formula & space group & case & functional & calculated energy gap [eV] & measured \\
\hline
ordered AlSe0.5S0.5 & - & nanosheet & HSE & 2.83 & - \\
ScBN2 & Pmm2 & - & HSE & 1.15 & - \\
ordered In0.25Ga0.75S & P3m1 & - & HSE06@PBE & 2.18 & - \\
ordered WS1.5Se0.5 & - & nanosheet, ε = +4% along the shortest lattice translation, zero transverse strain & r²SCAN & 1.43 & - \\
delafossite YCuO2 & R-3m & under an applied pressure of 1.5 GPa & r²SCAN & 2.96 & YCuO2 (phase not stated) at ambient pressure: optical gap 3.5 eV \\
wurtzite HgS & - & uniaxial ε_[11-20] = -3.6%, ε⊥ = 0 & PBE+D3 & 0.00 & unstrained HgS (P3221): band gap 2.0 eV \\
ordered Sn0.5Ge0.125Si0.375 & Pmm2 & (010) in-plane biaxial strain of +2.4% & GGA-PBEsol & 0.00 & - \\
ScSbO4 & Cmmm & - & HSEsol & 2.99 & - \\
cubic KAlO2 & - & - & WC & 2.95 & - \\
InBSH4 & F-43m & fixed InBSF4 cell & GGA-PBEsol & 0.00 & - \\
YB6 & Pm-3m & (111) in-plane biaxial strain of +2.25% & GGA-PBEsol & 0.00 & - \\
Mo2SSe2Te & P3m1 & under an applied pressure of 4 GPa & PBE0 & 1.34 & - \\